Simulation summary

gadolinium manganite (GdMnO3) (R-3c) by MACE-MPA-0 (machine-learned potential) (remark: not the ground state) → V/N 12 Å3/atom [measured: GdMnO3 (Pnma): volume 11.59 Å³/atom (diffraction)]
Ag2PdH4 (I4/mmm) by LDA → calculated electronic band gap 0.0 eV